orthorhombic Al3AsInP2Sb in Amm2, No. 38, at 4.5 GPa by PET-MAD-S 1.6 (machine-learned potential) -> mean atomic volume 22.9 Å^3/atom
trigonal As2MgO6 in P-31m, No. 162 by SevenNet-0 (machine-learned potential) -> mean atomic volume 10.4 Å^3/atom
thortveitite-type YDS by r²SCAN -> mean atomic volume 13.0 Å^3/atom [lab value: volume 12.91 Å³/atom (100 K, diffraction)]
tetragonal Ga2YZn2 in I4/mmm, No. 139, at 1.5 GPa by HSE -> mean atomic volume 18.0 Å^3/atom